Computed values

formula & symmetry & case & functional & remark & result & measured \\
\hline
IrW$_{3}$O$_{8}$ (iridium tungsten oxide) & Immm & - & GGA-PBEsol & doubtful: the cell and its end members may not have kept one structure & ΔH$_{mix}$ relative to IrO$_{2}$ (P42/mnm) and WO$_{2}$ (P42/mnm) 22.18 meV atom⁻¹ & - \\
YFClI & R3m & - & rVV10 & - & K$_{0}$ 34 GPa & - \\
Cu2SiO4 & I-42d & +0.8% biaxial strain in the (001) plane & HSE & - & volume 11.3 Å³ per atom & - \\
CuIrS$_{2}$ (copper iridium sulfide) & P2$_{1}$/m & - & r²SCAN+rVV10 & - & formation energy from the elements -0.41 eV atom⁻¹ & - \\
CaNbNO$_{2}$ & P4mm & - & PET-OMAD-S (machine-learned potential) & without LO-TO splitting & highest-frequency Γ mode without LO–TO splitting 836 cm⁻¹ & - \\
Na2LiVS2Se2 & P2 & - & r²SCAN+D3(BJ)-ATM & doubtful & hole eff. mass (directional harmonic avg.) 2.835 m_e & - \\
CaIn$_{2}$TiO$_{6}$ (calcium indium titanium oxide) & R3 & at 9 GPa & MACE-MPA-0+D3(BJ) (machine-learned potential) & - & volume 12.0 Å³ per atom & - \\
HfZr$_{2}$Ag intermetallic & Cmmm & - & HSE & - & calculated E$_{gap}$ 0.00 eV & - \\
W$_{2}$AuPd$_{3}$ intermetallic & Pmm2 & +2.4% uniaxial strain along [001] & r²SCAN+D3(BJ)+SOC & - & DOS within ~0.2 eV of E$_{F}$ 0.509 states/eV per atom; strain energy per atom 8.231 meV atom⁻¹; uniaxial stress (tension positive) 7.026 GPa & - \\
ZrPdCuSn & F-43m & - & GGA-PBEsol & - & lowest zone-centre optic mode frequency (negative when imaginary) 110.2 cm⁻¹ & - \\
HfNb$_{3}$N$_{4}$ (hafnium niobium nitride) & Pmm2 & - & MACE-MPA-0 (machine-learned potential) & without LO-TO splitting & highest-frequency Γ mode without LO–TO splitting 616 cm⁻¹ & - \\
LaSb$_{2}$O$_{4}$I & P4/mmm & - & r²SCAN-L & - & calculated E$_{gap}$ 0.75 eV & - \\
YAgSeS & Cm & - & HSE & - & mean separation ⟨d⟩ between sulfur and its 5 closest neighbors 2.706 Å; mean separation ⟨d⟩ between selenium and its 5 closest neighbors 2.814 Å & - \\
Rh$_{6}$CuNiAl$_{4}$ intermetallic & I4/mmm & -2.25% biaxial strain in the (100) plane, other dimensions held & PET-OMat-S (machine-learned potential) & - & lowest zone-centre optic mode frequency (negative when imaginary) 74.37 cm⁻¹ & - \\
LaCoNiAs2 & I-4m2 & -3% uniaxial strain along [001], other dimensions held & HSE & - & DOS within ~0.2 eV of E$_{F}$ 0.368 states/eV per atom; spin polarization near E$_{F}$ 1.13 %; max. atomic spin moment m$_{s}$ 1.836 Bohr magnetons & - \\
beta-Mg$_{2}$Si & - & +1.5% biaxial strain in the (110) plane & HSE & - & theoretical density 1.954 g/cm³; avg. NN distance r$_{NN}$ 2.750 Å; shortest Si nearest-neighbour distance 2.750 Å; d$_{max}$ from Si to its first coordination shell 2.783 Å; (110) out-of-plane strain -0.589 % & unstrained Mg2Si (cubic, Fm-3m): density 1.94 g/cm³ (298 K) \\
HfRhP (hafnium rhodium phosphide) & F$\bar{4}$3m & - & GGA-PBEsol & - & average electron effective mass 0.56 m_e & - \\
Sr9PN5 & Cm & - & GGA-PBEsol & - & K$_{0}$ 45 GPa & - \\
BiSb3S2Te4 & R3m & - & r²SCAN+D3(BJ) & without LO-TO splitting & highest-frequency Γ mode without LO–TO splitting 225 cm⁻¹ & - \\
Li2CrOCl5 & Cm & - & mTASK & - & magnetic moment 0.11 μ_B/atom & - \\
NaIn2ClBr2 & I4/mmm & - & GGA-PBEsol & - & average electron effective mass 0.34 m_e & - \\
ZrCu$_{2}$Sn intermetallic & Fm$\bar{3}$m & - & HSE & - & lowest zone-centre optic mode frequency (negative when imaginary) 129.7 cm⁻¹ & - \\
VH$_{4}$O$_{2}$Cl$_{2}$ & C2/m & - & GGA-PBEsol & not the ground state & mean separation ⟨d⟩ between chlorine and its 2 closest neighbors 2.157 Å & - \\
Ti2WCu & P4/mmm & - & GGA-PBEsol & - & K$_{0}$ 163 GPa & - \\
CdPb$_{2}$SnTe$_{4}$ (cadmium lead tin telluride) & P2/m & - & r²SCAN & - & lowest zone-centre optic mode frequency (negative when imaginary) 18.13 cm⁻¹ & - \\
rock-salt ZnO & - & -1.5% uniaxial strain along [111] & vdW-DF-cx & - & calculated E$_{gap}$ 1.02 eV & unstrained ZnO (hexagonal): band gap 3.3 eV (298 K, direct, approximate) \\
Al3BSb4 & Amm2 & - & mBJ & - & calculated E$_{gap}$ 0.30 eV & - \\
ordered Zn$_{0.75}$Cd$_{0.25}$O & Pm$\bar{3}$m & - & HSE & - & calculated E$_{gap}$ 1.05 eV & Zn0.75Cd0.25O (alloy, P63mc): band gap 2.46 eV (film, near-band-edge luminescence) \\
TaAgZnIn & P4mm & on the lattice of ZrAgZnIn & r²SCAN & without LO-TO splitting & highest-frequency Γ mode without LO–TO splitting 174 cm⁻¹ & - \\
ZnSbO$_{2}$I & P2$_{1}$/m & - & GGA-PBEsol & - & θ$_{D}$ from elastic constants 223.0 K & - \\
IrSnSe$_{4}$ (iridium tin selenide) & C2/m & - & rVV10 & - & volume 24.4 Å³ per atom & - \\
Sr$_{2}$CaIn$_{2}$As$_{4}$ (strontium calcium indium arsenide) & C2/m & - & PET-OMat-S (machine-learned potential) & - & formation energy from the elements -0.80 eV atom⁻¹ & - \\